Compound	Symmetry	Case	expt.	Theory	Remark	Result
SnSi₂	I4̄m2, #119	-	-	PBE0@PBE	-	calculated E_gap 1.40 eV
Cu₃Pt	C2/m, #12	(010) surface plane, 8.1 Å film	-	DFT-LDA	-	work function Φ 4.96 eV
CoMg₂O₄	Fd3̄m, #227	Li replacing Mg (LiMg), 1 in 8	-	r2SCAN meta-GGA	-	calculated widest gap in the density of states around EF 0.934 eV; calculated HOMO-LUMO gap 0.000 eV
GaLi₂PTe	-	(110)-oriented film, about 10 Å thick (on the ordered crystal's own axes)	-	r2SCAN meta-GGA	-	near-Fermi-level density of states (DOS, window half-width ≈ 0.2 eV) 0.220 states/eV per atom
beta-gallium sesquioxide	C2/m, #12	-	volume = 10.44 Å³/atom (273 K, diffraction)	SevenNet-l3i5 (machine-learned potential)	-	average volume per atom 11.0 Å³ per atom
Ge (germanium)	-	neutral H interstitial (Hᵢ), 32-atom cell	-	DFT (PBE)	-	greatest distance moved by any host atom 0.441 Å
MnBi2Se2Te2	R-3m	sheet, 1 layer	-	LDA (VWN)	-	largest atomic spin magnetic moment 4.200 Bohr magnetons
Mo₄Nb₃	C2/m, #12	-	-	MACE-MPA-0 (machine-learned potential)	-	lowest zone-centre optic mode frequency (negative when imaginary) 123.5 cm-1
Ba₃P₄	Fdd2, #43	(010) surface plane, 9.2 Å film	-	DFT (PBE)	-	calculated E_gap 0.60 eV
SrSbSe₃	R3̄, #148	2D sheet, 1 layer	-	HSE06@PBE	-	E_vac − E_VBM 6.51 eV
ordered PtS₀.₅SeTe₀.₅	P3m1, #156	2D sheet, 2 layers	-	PW91	doubtful	work function Φ 5.10 eV
BiSbSe2Te	R3m	sheet, 1 layer	-	RPBE+D3	-	conduction band minimum below the vacuum level 4.66 eV